Calculated properties

## alpha-quartz GeO₂ [P3₁21, no. 152]
r²SCAN results
volume: 13.6 Å³ per atom
experiment: volume = 13.53 Å³/atom (diffraction)

## Ba2GdInTe5 [Cmc21]
LDA results
volume: 33.9 Å³ per atom
experiment: volume = 35.32 Å³/atom (153 K, diffraction)

## B₆P [R3̄m, no. 166]
BLYP results
volume: 8.9 Å³ per atom

## TmZn intermetallic [Pm3̄m, no. 221]
vdW-DF3-opt2 results
volume: 21.1 Å³ per atom
experiment: volume = 21.70 Å³/atom (diffraction)